Computed values

BiCu3O6 (#65) | r²SCAN+DMFT at 600 K, paramagnetic | largest DMFT instantaneous local moment m_inst along the spin quantisation axis 0.93 μB | largest long-lived local moment of the paramagnet along a single axis from dynamical mean-field theory 0.41 μB | paramagnetic DMFT band gap 0.0 eV
CuV2O6 (copper(II) metavanadate) (#2) | r²SCAN+DMFT at 600 K, paramagnetic | largest DMFT instantaneous local moment m_inst along the spin quantisation axis 0.92 μB | largest long-lived local moment of the paramagnet along a single axis from dynamical mean-field theory 0.79 μB
Ag3Zr2F14 (C2/m) | r²SCAN+DMFT at 600 K, paramagnetic | largest DMFT instantaneous local moment m_inst along the spin quantisation axis 0.96 μB | largest long-lived local moment of the paramagnet along a single axis from dynamical mean-field theory 0.91 μB | paramagnetic bandgap Eg calculated with DMFT 3.8 eV
MoO(PO4) (#9) | r²SCAN+DMFT at 600 K, paramagnetic | largest DMFT instantaneous local moment m_inst along the spin quantisation axis 1.65 μB | largest long-lived local moment of the paramagnet along a single axis from dynamical mean-field theory 0.93 μB | paramagnetic bandgap Eg calculated with DMFT 1.2 eV
CuGeO3 (copper metagermanate) (#14) | PBEsol+DMFT at 600 K, paramagnetic | largest DMFT instantaneous local moment m_inst along the spin quantisation axis 0.95 μB | largest long-lived local moment of the paramagnet along a single axis from dynamical mean-field theory 0.90 μB
Cs2MnS2 (#72) | r²SCAN+DMFT at 600 K, paramagnetic | largest DMFT instantaneous local moment m_inst along the spin quantisation axis 4.74 μB | largest long-lived local moment of the paramagnet along a single axis from dynamical mean-field theory 4.71 μB | paramagnetic bandgap Eg calculated with DMFT 3.02 eV
La7Mo7O30 (#148) | PBEsol+DMFT at 600 K, paramagnetic | largest DMFT instantaneous local moment m_inst along the spin quantisation axis 2.86 μB | largest long-lived local moment of the paramagnet along a single axis from dynamical mean-field theory 2.64 μB | paramagnetic bandgap Eg calculated with DMFT 1.2 eV
monoclinic nickel tungsten oxide | PBEsol+DMFT at 600 K, paramagnetic | largest DMFT instantaneous local moment m_inst along the spin quantisation axis 1.89 μB | largest long-lived local moment of the paramagnet along a single axis from dynamical mean-field theory 1.85 μB | paramagnetic bandgap Eg calculated with DMFT 3.2 eV [expt.: band gap = 3.0 eV (monoclinic wolframite, powder, 300 K, optical absorption)]
Mg3VO4 (P2/c) | r²SCAN+DMFT at 600 K, paramagnetic | largest DMFT instantaneous local moment m_inst along the spin quantisation axis 2.98 μB | largest long-lived local moment of the paramagnet along a single axis from dynamical mean-field theory 2.91 μB | paramagnetic bandgap Eg calculated with DMFT 3.89 eV
HfVO4 (#12) | r²SCAN+DMFT at 600 K, paramagnetic | largest DMFT instantaneous local moment m_inst along the spin quantisation axis 1.54 μB | largest long-lived local moment of the paramagnet along a single axis from dynamical mean-field theory 1.00 μB
pyrochlore Lu2V2O7 | PBEsol+DMFT at 600 K, paramagnetic | largest DMFT instantaneous local moment m_inst along the spin quantisation axis 1.52 μB | largest long-lived local moment of the paramagnet along a single axis from dynamical mean-field theory 0.99 μB | paramagnetic bandgap Eg calculated with DMFT 0.74 eV
NiSeO4 (nickel(II) selenate) (#63) | PBEsol+DMFT at 600 K, paramagnetic | largest DMFT instantaneous local moment m_inst along the spin quantisation axis 1.91 μB | largest long-lived local moment of the paramagnet along a single axis from dynamical mean-field theory 1.88 μB | paramagnetic bandgap Eg calculated with DMFT 3.9 eV